First-principles data

| Crystal | Symmetry | measured | Method | Volume [Å³ per atom] |
|---|---|---|---|---|
| YPaPt4 | I4mm | - | DFT (r2SCAN) | 19.5 |
| Ga2Te11(NH2)2 | P1 | - | r2SCAN+rVV10 | 25.4 |
| CsIO3 | R3m | volume = 20.37 Å³/atom (296 K, diffraction) | r2SCAN+rVV10 | 19.7 |
| SrNiGe3 | I4mm | - | DFT (r2SCAN) | 19.0 |
| CuZnGa | F-43m | - | DFT (r2SCAN) | 15.5 |
| CsY(TeO3)2 | P21/c | - | DFT (r2SCAN) | 19.4 |
| MgSeS | Pmn2_1 | - | r2SCAN+rVV10 | 21.0 |
| paratellurite (tellurium(IV) oxide) | - | volume = 14.70 Å³/atom (diffraction) | r2SCAN+D4 | 14.7 |